Q: What does r2SCAN+rVV10 give for ordered NbSSe$_{0.5}$Te$_{0.5}$ (Pm, no. 6)?
A: The cell volume per atom is 22.5 Å^3/atom.

Task: estimate the LDA result for Nb3Al2 (P4/mbm) (at 10 GPa).
Answer: cell volume per atom 15.6 Å^3/atom

Q: What does MACE-MPA-0 (machine-learned potential) give for ordered In$_{0.5}$Ga$_{0.5}$P (P3m1, no. 156)?
A: The cell volume per atom is 23.8 Å^3/atom.

Q: What does SevenNet-l3i5+D3(BJ) (machine-learned potential) give for AgScSe$_2$ (P2$_1$2$_1$2$_1$, no. 19)?
A: The cell volume per atom is 21.8 Å^3/atom.

Task: estimate the r²SCAN result for Co$_2$Y$_2$LaB$_2$O$_3$ (I4/mmm, no. 139).
Answer: cell volume per atom 12.6 Å^3/atom

Task: estimate the vdW-DF-C09 result for L12 SnPd$_3$ (Pm-3m, no. 221) (-1% isotropic strain within the (001) plane).
Answer: cell volume per atom 15.8 Å^3/atom
Experimentally, unstrained SnPd3 (Pm-3m) has a volume of 15.71 Å³/atom (diffraction).

Task: estimate the r2SCAN+D3(BJ) result for ordered Al$_{0.25}$In$_{0.75}$Br$_3$ (C2, no. 5) (+1.6% isotropic strain within the (100) plane).
Answer: cell volume per atom 31.1 Å^3/atom

Task: estimate the LAK result for HfPdAs (P-62m).
Answer: cell volume per atom 17.5 Å^3/atom

Q: What does PET-OMAD-S (machine-learned potential) give for ZnBeGe$_2$N$_4$ (I-42m, no. 121)?
A: The cell volume per atom is 10.1 Å^3/atom.

Task: estimate the PBEsol result for Sc3InO (Pm-3m) (+1% uniaxial strain along [111]).
Answer: cell volume per atom 17.1 Å^3/atom

Q: What does PET-OMat-S (machine-learned potential) give for WTi$_3$HfC$_5$ (R3m, no. 160)?
A: The cell volume per atom is 10.7 Å^3/atom.

Task: estimate the PBEsol result for AlFeRuCu (F-43m, no. 216).
Answer: cell volume per atom 12.4 Å^3/atom

Q: What does r²SCAN give for NaInSe2 (I-42d)?
A: The cell volume per atom is 30.4 Å^3/atom.
Measurements on NaInSe2 (R-3m) find a volume of 23.79 Å³/atom (diffraction).

Task: estimate the r2SCAN-L result for Pt$_3$ScGe (P4mm, no. 99).
Answer: cell volume per atom 18.6 Å^3/atom

Task: estimate the Stillinger-Weber (force field) result for CdHg3Te4 (R3m).
Answer: cell volume per atom 33.8 Å^3/atom

Task: estimate the HSE06 result for calcium hydride (Fm-3m, no. 225) (+1% isotropic strain within the (001) plane).
Answer: cell volume per atom 13.5 Å^3/atom
Experimentally, unstrained CaH2 (Pnma) has a volume of 12.23 Å³/atom (293 K, diffraction).

Q: What does rVV10 give for C$_6$H$_{17}$PN$_2$O$_5$ (P-1, no. 2) (remark: doubtful: the cell isn't fully relaxed)?
A: The cell volume per atom is 7.9 Å^3/atom.

Task: estimate the MACE-MPA-0 (machine-learned potential) result for Zn$_2$MgCaSe$_4$ (Pm, no. 6).
Answer: cell volume per atom 27.3 Å^3/atom

Task: estimate the HSE06 result for Co2LiSi (Fm-3m).
Answer: cell volume per atom 9.7 Å^3/atom

Q: What does HSE06+D3(BJ) give for PdLi$_2$Br$_6$ (R-3, no. 148)?
A: The cell volume per atom is 23.4 Å^3/atom.

Q: What does PBEsol give for BiCu$_3$S$_4$ (P-43m, no. 215)?
A: The cell volume per atom is 19.7 Å^3/atom.

Task: estimate the HSE06 result for Co$_4$CuNi$_2$Pt (P4mm, no. 99) (remark: doubtful: the cell isn't fully relaxed).
Answer: cell volume per atom 12.4 Å^3/atom

Task: estimate the PET-OMAD-S+D3(BJ) (machine-learned potential) result for Bi$_2$Ge$_3$O$_9$ (P6$_3$/m, no. 176) (-2.4% isotropic strain within the (11-20) plane).
Answer: cell volume per atom 13.9 Å^3/atom
In the lab, unstrained Bi2Ge3O9 (P63/m) shows a volume of 14.86 Å³/atom (diffraction).

Task: estimate the LDA result for AlIn$_2$N$_2$As (P3m1, no. 156).
Answer: cell volume per atom 16.3 Å^3/atom

Task: estimate the r2SCAN+rVV10 result for Pt$_3$Fe (I4/mmm, no. 139) (+1.5% isotropic strain within the (001) plane).
Answer: cell volume per atom 14.7 Å^3/atom
When unstrained Pt3Fe (Pm-3m) is measured, the volume is 14.42 Å³/atom (diffraction).

Task: estimate the PET-MAD-S 1.6 (machine-learned potential) result for Ga$_2$B$_3$N$_5$ (Cm, no. 8) (-1.5% isotropic strain within the (010) plane).
Answer: cell volume per atom 7.6 Å^3/atom

Q: What does r2SCAN+D3(BJ) give for C14H4O12 (P-1)?
A: The cell volume per atom is 10.2 Å^3/atom.

Q: What does HSE06+D3(BJ) give for C$_7$H$_5$Br$_2$NO$_2$ (P-1, no. 2) (under uniaxial strain of -3% in the [001] direction)?
A: The cell volume per atom is 12.2 Å^3/atom.
As measured, unstrained C7H5Br2NO2 (P-1) has a volume of 12.35 Å³/atom (293 K, diffraction).

Q: What does r²SCAN give for Sc$_2$Ba$_2$O$_5$ (Pbam, no. 55)?
A: The cell volume per atom is 15.7 Å^3/atom.

Task: estimate the rVV10 result for C$_6$H$_4$F$_8$N$_2$O$_6$ (P-1, no. 2) (under uniaxial strain of -0.5% in the [100] direction).
Answer: cell volume per atom 10.4 Å^3/atom
In experiments on unstrained C6H4F8N2O6 (P-1), the volume is 11.69 Å³/atom (293 K, diffraction).

Task: estimate the SCAN result for trichromium silicide (Pm-3n, no. 223) (+1% isotropic strain within the (001) plane).
Answer: cell volume per atom 11.2 Å^3/atom
As measured, unstrained Cr3Si (Pm-3n) has a volume of 11.81 Å³/atom (diffraction).

Task: estimate the PBEsol result for BiSbTe2Se2 (Cm) (at 1.5 GPa) (remark: doubtful: the cells may differ in a second way, such as a distortion that only some of them made, so their differences needn't come from the stated change).
Answer: cell volume per atom 27.8 Å^3/atom